At the r²SCAN+D3(BJ) level, ReV$_{2}$WS$_{8}$ (Pmm2, orthorhombic) shows a cell volume per atom of 17.3 Å³ per atom.

At the r2SCAN level, cuprite (Cu$_{2}$O) shows a cell volume per atom of 12.9 Å³ per atom. In the lab, Cu2O (Pn-3m) shows a volume of 12.97 Å³/atom (diffraction).

According to PBE, Al2NP (R3m) (-2.25% uniaxial strain along [0001]) has a cell volume per atom of 15.1 Å³ per atom.

According to SCAN, ordered Ge$_{0.125}$Si$_{0.875}$ (P$\bar{4}$3m, cubic) has a cell volume per atom of 20.3 Å³ per atom.

At the SevenNet-0 (machine-learned potential) level, W8CoNiSi2 (P422) shows a cell volume per atom of 14.5 Å³ per atom.

At the rev-vdW-DF2 level, orthorhombic GeS (uniaxial strain ε = +1% along [001]) shows a cell volume per atom of 20.9 Å³ per atom. Experiment gives unstrained GeS (Pnma) a volume of 20.48 Å³/atom (diffraction).

At the PBEsol level, ordered Sn$_{0.75}$Ge$_{0.25}$O$_{2}$ (I$\bar{4}$2m, tetragonal) (pressure: 10 GPa) shows a cell volume per atom of 10.4 Å³ per atom.

According to PBE, LuLaSe$_{3}$ (P2$_{1}$/m, monoclinic) has a cell volume per atom of 30.2 Å³ per atom.

At the r²SCAN+SOC level, RuMo (P$\bar{6}$m2, hexagonal) shows a cell volume per atom of 14.5 Å³ per atom.

According to GFN1-xTB (tight binding), Ga$_{5}$AlN$_{6}$ (P31m, trigonal) has a cell volume per atom of 12.8 Å³ per atom.

According to PET-OMAD-S (machine-learned potential), Ta6AlSiC4 (P-6m2) has a cell volume per atom of 12.9 Å³ per atom.

At the PET-MAD-S 1.6+D3(BJ) (machine-learned potential) level, SnCdO$_{3}$ (R32, rhombohedral) shows a cell volume per atom of 12.8 Å³ per atom.